First-principles data

Pd2Si (P-62m) by CHGNet 0.3.0 (machine-learned potential) → volume 15 Å³/atom; vs measured: volume 13.94 Å³/atom (diffraction)
C54 TiSi$_2$ (Fddd), (001)-plane biaxial strain: +1% by MACE-MPA-0 (machine-learned potential) → energy relative to the unstrained cell 2.305 meV/atom, mean in-plane stress, positive in tension 2.629 GPa
rock-salt SrSe (Fm-3m), +3% biaxial strain in the (001) plane by GW (G0W0 from PBE) → calculated smallest direct gap 4.110 eV; vs measured: unstrained SrSe (NaCl type, Fm-3m): smallest direct gap 4.47 eV (single crystal, 2 K, direct gap at X point)
zinc-blende ZnS (F$\bar{4}$3m), ε = +1% along [111], all other strain components zero by HSE06@PBE → calculated band gap 3.3 eV; vs measured: unstrained ZnS (zincblende, F-43m): band gap 3.54 eV (300 K, direct)
ScGaN$_2$ (R$\bar{3}$m), at the lattice parameters of ScInN$_2$ by DFT (PBE) → calculated band gap 1.5 eV
ZrNbC$_2$ (P$\bar{3}$m1) by DFT (r2SCAN) (remark: without LO-TO splitting) → top optical phonon 627 cm-1
TiRuAgAl (I-4m2) by DFT (PBE) → volume 15 Å³/atom
wurtzite AlN, (0001)-plane biaxial strain: +1.2% by PET-OMAD-S (machine-learned potential) → volume 11 Å³/atom; vs measured: unstrained AlN (P63mc): volume 10.43 Å³/atom (diffraction)